First-principles data

* Li4Co3Sn3Nb2O16 [Cm]: r²SCAN+U mean atomic volume 11 Å3/atom
* K2NiF4-type Ba2ZrS4: DFT (r2SCAN) mean atomic volume 28 Å3/atom
* Tb2CTe [R-3m]: DFT (r2SCAN) mean atomic volume 23 Å3/atom
* Ca2GaPN4 [Pmn21]: DFT (r2SCAN) mean atomic volume 13 Å3/atom
* scandium nickel silicide ScNiSi [Pnma]: DFT (r2SCAN) mean atomic volume 15 Å3/atom [experimental value: volume 14.81 Å³/atom (diffraction)]
* calcium lutetium oxide CaLu2O4 [Pnma]: DFT (r2SCAN) mean atomic volume 13 Å3/atom [experimental value: volume 13.29 Å³/atom (diffraction)]
* intermetallic Mg2AuGa3 [P3m1]: DFT (r2SCAN) mean atomic volume 19 Å3/atom
* hafnium zirconium nitride HfZr2N4 [Pnma]: DFT (r2SCAN) mean atomic volume 12 Å3/atom
* Cu2InGaO4 [P-3m1]: DFT (r2SCAN) mean atomic volume 12 Å3/atom
* Nd4B4O11F2 [C2/c]: r²SCAN+rVV10 mean atomic volume 11 Å3/atom
* CsCl-type ruthenium monoaluminide: revTPSS mean atomic volume 13 Å3/atom [experimental value: volume 13.39 Å³/atom (diffraction)]
* Na5Nd4Ge4O16F [I-4]: r²SCAN+rVV10 mean atomic volume 14 Å3/atom
* AuCu3-type YTl3: DFT (r2SCAN) mean atomic volume 26 Å3/atom [experimental value: volume 25.71 Å³/atom (diffraction)]
* Ag2MgGeTe4 [I-4]: DFT (r2SCAN) mean atomic volume 32 Å3/atom
* magnesium beryllium telluride MgBeTe2 [I-42d]: r²SCANh mean atomic volume 28 Å3/atom
* Hg3SeS2 [Fdd2]: r²SCAN+rVV10 mean atomic volume 27 Å3/atom
* potassium copper telluride KCuTe [P63/mmc]: r²SCAN+rVV10 mean atomic volume 28 Å3/atom [experimental value: volume 28.57 Å³/atom (diffraction)]
* potassium palladium arsenide KPd5As3 [Cmcm]: DFT (r2SCAN) mean atomic volume 19 Å3/atom
* molybdenum nickel silicide Mo9NiSi6 [I-42m]: r²SCAN+rVV10 mean atomic volume 14 Å3/atom
* monoclinic arsenic(III) telluride: r²SCAN+D4 mean atomic volume 30 Å3/atom [experimental value: volume 28.47 Å³/atom (diffraction)]
* In2Se [P-3m1]: r²SCAN+rVV10 mean atomic volume 27 Å3/atom
* cesium erbium cadmium telluride CsErCdTe3 [Cmcm]: DFT (r2SCAN) mean atomic volume 38 Å3/atom [experimental value: volume 36.59 Å³/atom (293 K, diffraction)]
* ordered In0.125Al0.875N [Cm]: hybrid DFT (HSE06) mean atomic volume 11 Å3/atom
* copper manganese telluride Cu4MnTe4 [C2/m]: DFT (r2SCAN) mean atomic volume 22 Å3/atom
* In3Se2S2 [C2/m]: r²SCAN+rVV10 mean atomic volume 24 Å3/atom
* Ba3In2O5Te [Pmma], without spin polarization: DFT (r2SCAN) mean atomic volume 20 Å3/atom
* ordered Mg0.25Cd0.75S [P-43m]: r²SCAN+rVV10 mean atomic volume 24 Å3/atom
* LaBiO2I2 [Pmma]: r²SCAN+D4 mean atomic volume 26 Å3/atom
* scandium copper germanide Sc3Cu4Ge4 [Immm]: DFT (PBEsol) mean atomic volume 15 Å3/atom
* GaAl2As3 [Cc]: DFT (r2SCAN) mean atomic volume 23 Å3/atom
* intermetallic Ca2RhAl3 [P63/mmc]: DFT (r2SCAN) mean atomic volume 20 Å3/atom
* CuCd2BS4 [I-4]: DFT (r2SCAN) mean atomic volume 19 Å3/atom